DFT results

titanium platinum palladium silicide TiPtPd2Si4 (space group Pm, no. 6) by PET-OMAD-S (machine-learned potential) → average volume per atom 14.8 Å3/atom
yttrium scandium gallium nitride Y2Sc5GaN8 (space group P4/mmm, no. 123) by B3LYP → calculated VBM–CBM gap 1.62 eV
cesium erbium selenide CsErSe4 (space group P4/nbm, no. 125), -0.8% uniaxial strain along [001] by SevenNet-l3i5 (machine-learned potential) (remark: not the ground state) → average volume per atom 30.0 Å3/atom
magnesium zinc oxide MgZn3O4 (space group P-43m, no. 215), +1.5% uniaxial strain along [001] by GGA-PBE → average volume per atom 12.4 Å3/atom
gallium aluminum nitride Ga4AlN5 (space group I-4m2, no. 119), -1.5% biaxial strain in the (100) plane by GGA-PBE → unit-cell edge length c 22.23 angstrom, mass density 5.531 g/cm3, average nearest-neighbor distance ⟨d_NN⟩ 1.932 angstrom, smallest first-neighbour distance of nitrogen 1.892 angstrom, maximum first-shell N–neighbour separation r_max 1.964 angstrom, out-of-plane strain normal to (100) 0.827 %
Ag3AsSe3 (space group R3c, no. 161), +2.25% biaxial strain in the (0001) plane, other dimensions held by mBJ → hole effective mass m_h* harmonically averaged over directions 0.437 m_0
gallium indium phosphide Ga2InP3 (space group P3m1, no. 156), -1.5% biaxial strain in the (0001) plane by GFN1-xTB (tight binding) → average volume per atom 23.0 Å3/atom
LaCuOTe (space group P4/nmm, no. 129), +4.5% shear strain between [110] and [001] by GGA-PBE → conduction-band effective mass 0.50 m_0
C (space group R-3) by r²SCAN → bulk modulus B_0 377 GPa [experiment: C (diamond, Fd-3m): bulk modulus 460 GPa]
GaBNP (space group P-6m2, no. 187) by PBE+D3 → ΔH_f -0.11 eV atom⁻¹
magnesium tin oxide MgSn5O6, free-standing 2D crystal by PBE+D3(BJ)+U (remark: doubtful) → electron affinity (EA) 2.25 eV
Co2GaAl intermetallic (space group P4/mmm, no. 123), +2% biaxial strain in the (110) plane, other dimensions held by PET-MAD-S 1.6 (machine-learned potential) (remark: without LO-TO splitting) → highest Γ-point phonon frequency 362 cm^-1
HfSiSe (space group P4/nmm), -1% biaxial strain in the (001) plane by r²SCAN → average volume per atom 19.0 Å3/atom [experiment: unstrained HfSiSe (P4/nmm): volume 18.27 Å³/atom (diffraction)]
W2MoSi6 (space group C222), at 5 GPa by PET-OMat-S+D3(BJ) (machine-learned potential) → lowest optical-branch frequency at the BZ center (negative for an imaginary mode) 151.9 cm^-1
PtCu5 intermetallic (space group C2/m, no. 12), +0.5% uniaxial strain along [001] by LDA → calculated VBM–CBM gap 0.00 eV
c-BP, -3% biaxial strain in the (001) plane by B3LYP → calculated VBM–CBM gap 2.29 eV [experiment: unstrained BP (F-43m): band gap 2.0 eV (298 K)]